Calculated properties

Compound; Symmetry; System; Theory; Volume per atom [Å³ per atom]; lab value
MoPd; Pmma, #51; -; r²SCAN; 15.0; -
C4H6N4O4; R-3, #148; P = 2 GPa; SCAN+rVV10; 8.1; C4H6N4O4 (R-3) at ambient pressure: volume = 9.41 Å³/atom (293 K, diffraction)
Sc2InGa2N5; P-1, #2; -; r²SCAN; 11.0; -
TaNiPt; C2/m, #12; biaxially strained by +2% in the (001) plane; CHGNet 0.3.0 (machine-learned potential); 14.9; -